Ar2CrF10 (R-3m) by r²SCAN+rVV10 → magnetization M 0.00 μB/atom
hafnium zirconium niobium telluride HfZrNbTe$_2$ (No. 107) by r²SCAN+rVV10 → shear elastic modulus 38 GPa, E 92 GPa
Cl1 O1 V1 (No. 87) by r²SCAN+U → mean atomic volume 16.0 Å3/atom [observed: Cl1 O1 V1 (Pmmn): volume 16.44 Å³/atom (diffraction)]
Cu5S2Cl3 (P3m1) by r²SCAN → ΔR between polarizations at 555 nm 1 points